Benchmark for K2S3O6 (Pnma)

Density
- calculated, DFT (r2SCAN): 2.33 g/cm³
- experiment: 2.304 g/cm³ (orthorhombic)
- experiment: 2.32 g/cm³ (K5_1 type)

Volume
- calculated, DFT (r2SCAN): 17.49 Å³/atom
- experiment: 17.43 Å³/atom (diffraction)

Formation energy
- calculated, DFT (r2SCAN): -1.598 eV/atom
- experiment: -409.7 kcal/mol, or -1.615 eV/atom (formation enthalpy)
- experiment: -1678.2 kJ/mol, or -1.5812 eV/atom (formation enthalpy, K5_1 type, 298 K)
- experiment: -405.85 kcal/mol, or -1.5999 eV/atom (formation enthalpy)

Static dielectric constant
- calculated, DFT (r2SCAN): 5.56
- experiment: 5.7 (293 K, at 1.8 MHz)